wurtzite BP (P63mc), -0.5% biaxial strain in the (0001) plane; PET-OMat-S (machine-learned potential); V/N 12 A^3/atom [observed: unstrained BP (F-43m): volume = 11.77 Å³/atom (diffraction)]
W6Mo (Fmmm, no. 69), +1.5% [010] uniaxial strain; PET-OMat-S (machine-learned potential); V/N 16 A^3/atom
Cs2GeSe3 (C2/m, no. 12); LDA; V/N 35 A^3/atom
Sr2HfTiO6 (P4/mmm, no. 123), under biaxial strain of -0.5% in the (100) plane; CHGNet 0.3.0 (machine-learned potential); V/N 13 A^3/atom
SnSiO4 (P2), +3% uniaxial strain along [100]; rigid-ion Morse (force field); V/N 15 A^3/atom
SrHfBi2Sb4 (P4/mmm, no. 123), under biaxial strain of +3% in the (001) plane; PBEsol; V/N 28 A^3/atom
V2C (P-3m1); PBE; V/N 11 A^3/atom [observed: V2C (Pbcn): volume = 10.99 Å³/atom (diffraction)]
fluorite-type NiSi2; revPBE; V/N 14 A^3/atom [observed: volume = 13.17 Å³/atom (diffraction)]
SiGe (P-3m1, no. 164), under biaxial strain of +2.4% in the (11-20) plane; GFN1-xTB (tight binding); V/N 24 A^3/atom
Hf2TiO6 (Immm), at 8 GPa; MACE-MPA-0 (machine-learned potential); V/N 10 A^3/atom
L10 PdZn (P4/mmm), -0.8% uniaxial strain along [001]; PET-MAD-S 1.6 (machine-learned potential); V/N 14 A^3/atom [observed: unstrained PdZn (P4/mmm): volume = 14.06 Å³/atom (diffraction)]
ZrTaNb4N6 (C2/m), +1% biaxial strain in the (100) plane; PBEsol; V/N 11 A^3/atom
MoO3-II (P21/m), -0.5% uniaxial strain along [010]; rev-vdW-DF2; V/N 13 A^3/atom [observed: unstrained MoO3 (Pnma): volume = 12.68 Å³/atom (diffraction)]
RuNi6Al (P4/mmm, no. 123); PBE; V/N 12 A^3/atom
ZrTaSi4 (Pmma); PBE; V/N 16 A^3/atom
Cs2CuBiF6 (Fm-3m, no. 225); PBEsol; V/N 18 A^3/atom
Hf5O4N (R-3m, no. 166); r2SCAN; V/N 12 A^3/atom
SrTi2SnO6 (P4/mmm, no. 123); MACE-MPA-0 (machine-learned potential); V/N 12 A^3/atom
ZrTi3O8 (C222, no. 21), +1% [001] uniaxial strain; PBE; V/N 12 A^3/atom
Ni3PdIn2 (I4mm, no. 107); SevenNet-0 (machine-learned potential); V/N 16 A^3/atom
InGaTe2 (I222, no. 23), external pressure of 4 GPa; SevenNet-l3i5 (machine-learned potential); V/N 27 A^3/atom
Li2ZrMoO4 (P-6m2, no. 187), under biaxial strain of +1.5% in the (0001) plane; MACE-MPA-0 (machine-learned potential); V/N 11 A^3/atom
Ga2NP (P3m1, no. 156), +2.4% [0001] uniaxial strain; r2SCAN; V/N 16 A^3/atom
Fe4Co2PtNi (C2/m, no. 12); EAM (force field); V/N 12 A^3/atom